Calculated properties

HSE06 hybrid DFT predicts that monoclinic Pb6CdSnS8 in P2/m, no. 10 has a theoretical band gap of 0.51 eV.

HSE06 hybrid DFT gives tetragonal AlB4N5 in I-4, no. 82 (+3% [001] uniaxial strain, lateral dimensions fixed) a mean electron effective mass of 0.40 m_e.

MS-PBEl gives NbMoCo3Al3 in Pmm2 (remark: doubtful: it includes the strain energy of another functional's geometry) a formation energy of -0.22 eV/atom.

r²SCAN+rVV10 gives monoclinic PbC2O4 in C2/c, no. 15 (+0.8% (010) biaxial strain) an energy relative to the unstrained cell of 0.205 meV/atom and a mean in-plane stress, positive in tension of 0.529 GPa.

N12 gives orthorhombic TaW2Pb in Ama2, no. 40 a formation energy of 0.54 eV/atom.

r²SCAN+D3(BJ) predicts that monoclinic C4F12O5Sb2 in C2/c, no. 15 has a lowest optical phonon at the zone centre (negative if imaginary) of 31.60 cm⁻¹.

GAM predicts that hexagonal MgTa2B6 in P6/mmm, no. 191 has a density of states within about 0.2 eV of the Fermi level of 0.128 states/eV per atom, a shear modulus (Hill average) of 301.1 GPa, a Young's modulus (Hill average) of 678.1 GPa, an elastic constant C11 of 713.2 GPa, an elastic constant C12 of 73.06 GPa and an elastic constant C13 of 147.4 GPa.

HSE06 hybrid DFT predicts that tetragonal NpAsS in P4/nmm, no. 129 has a density of states within about 0.2 eV of the Fermi level of 0.243 states/eV per atom, a spin polarisation near the Fermi level of 44.94 % and a largest spin moment on one atom of 3.485 μB.

SCAN predicts that Pb2MnNSb in P4/mmm (on the lattice of Pb2CaNSb) has a density of states within about 0.2 eV of the Fermi level of 0.285 states/eV per atom, a spin polarisation near the Fermi level of -50.62 % and a largest spin moment on one atom of 4.448 μB.

TPSS gives hexagonal Ru9Ni in P-6m2, no. 187 a theoretical band gap of 0.00 eV.

B3PW91 gives trigonal AgAlS2 in P3m1, no. 156 (uniaxially strained by +0.5% along [11-20]) a theoretical smallest direct gap of 3.217 eV. When unstrained AgAlS2 (chalcopyrite, I-42d) is measured, the band gap is 3.13 eV.

PET-OMat-S (machine-learned potential) gives Ru12Al2Ge in I4/m a shear modulus (Hill average) of 85.20 GPa, a Young's modulus (Hill average) of 229.5 GPa, an elastic constant C11 of 340.5 GPa, an elastic constant C12 of 214.0 GPa, an elastic constant C13 of 196.9 GPa and an elastic constant C33 of 354.1 GPa.

r2SCAN meta-GGA predicts that orthorhombic Hf3CdC in Cmcm, no. 63 has a formation energy of -0.53 eV/atom.

GGA-PBEsol gives orthorhombic Al4CO4 in Cmc2_1, no. 36 (applied [010]–[100] shear of +6.75%) an onset of strong absorption (10 per μm) of 4.933 eV, a reflectance at 589 nm of 10.01 %, a refractive index at 589 nm of 1.926, an extinction coefficient at 589 nm of 0.000, a refractive index at 193 nm of 2.384 and an extinction coefficient at 193 nm of 0.769. In the lab, unstrained Al4CO4 (orthorhombic) shows a refractive index of 2.01 (at 589 nm, greatest principal value).

HSE06 hybrid DFT predicts that alpha-MnMoO4-type CrVO4 in C2/m (at 4.5 GPa) has a largest spin moment on one atom of 2.809 μB. When CrVO4 (Cmcm) at ambient pressure is measured, the ordered moment is 2.1 μB (powder, for Cr, 4.2 K, low-resolution neutron diffraction).

PET-MAD-S 1.6 (machine-learned potential) gives tetragonal Ti2Ge in I4/mcm, no. 140 a volume of 16.2 Å³/atom.

r²SCAN+D3(BJ) predicts that WSBr4 in P-1 (on the lattice of WSCl4) has an onset of strong absorption (10 per μm) of 1.580 eV, a reflectance at 589 nm of 31.66 %, a refractive index at 589 nm of 3.073, an extinction coefficient at 589 nm of 1.183, a refractive index at 193 nm of 1.864 and an extinction coefficient at 193 nm of 1.021.

DFT-LDA gives chrysene (C18H12) a hole mass (harmonic mean over directions) of 1.999 m_e.

HISS gives monoclinic K2Li2HfS4 in C2/m, no. 12 (using the K2Li2HfSe4 cell parameters) a theoretical smallest direct gap of 3.155 eV, a shear modulus (Hill average) of 14.23 GPa, a Young's modulus (Hill average) of 34.45 GPa, a Poisson's ratio (Hill average) of 0.210, a longitudinal speed of sound in a polycrystal of 3.574 km/s and a transverse speed of sound in a polycrystal of 2.164 km/s.

TASK predicts that Pb3SeTe2 in Cmmm (at 4 GPa) has a density of states within about 0.2 eV of the Fermi level of 0.340 states/eV per atom.

EAM (force field) predicts that CoNi2 in P-3m1 (remark: without LO-TO splitting) has a highest zone-center phonon frequency of 278 cm-1.

r2SCAN meta-GGA predicts that VSnO4 in Pmc21 has a largest spin moment on one atom of 0.888 μB.

r²SCAN+rVV10 predicts that tetragonal MgPd4Zn3 in P4/mmm, no. 123 (remark: doubtful: it includes the strain energy of another functional's geometry) has a formation energy of -0.63 eV/atom.

MACE-MPA-0 (machine-learned potential) gives orthorhombic Ba2Bi2O7 in Imma, no. 74 a lowest optical phonon at the zone centre (negative if imaginary) of 32.53 cm⁻¹.

rVV10 gives orthorhombic CS2 in Cmce, no. 64 (at a pressure of 1.5 GPa) an enthalpy relative to the P42/mnm structure of -23.18 meV/atom.

GGA-PBEsol gives WC-type NbN a volume of 10.6 Å³/atom. Measurements on it find a volume of 10.44 Å³/atom (diffraction).

GGA-PBEsol gives LiCd2AlSe4 in I-4 a hole mass (harmonic mean over directions) of 0.422 m_e, a shear modulus (Hill average) of 16.51 GPa, a Young's modulus (Hill average) of 44.14 GPa, an elastic constant C11 of 58.85 GPa and an elastic constant C12 of 39.67 GPa.

PET-OMat-S (machine-learned potential) predicts that hexagonal Nb2Cr3N5 in P-6m2, no. 187 has a shear modulus (Hill average) of 162.6 GPa, a Young's modulus (Hill average) of 407.7 GPa, an elastic constant C11 of 471.3 GPa, an elastic constant C12 of 154.2 GPa, an elastic constant C13 of 137.0 GPa and an elastic constant C33 of 720.0 GPa.

r2SCAN meta-GGA predicts that LiAlW2O8 in P-3m1 has a median energy of the optical transitions of 8.682 eV.

SevenNet-0 (machine-learned potential) gives trigonal Ta3Co7FeAl in P3m1, no. 156 a bulk modulus of 206 GPa.

revTPSS gives monoclinic Cs4CdZnGe2 in C2/m, no. 12 (remark: doubtful: it includes the strain energy of another functional's geometry) a formation energy of -0.10 eV/atom.

PBEsol+DMFT gives Ni2TeSe3 in R-3m a theoretical band gap of 0.00 eV.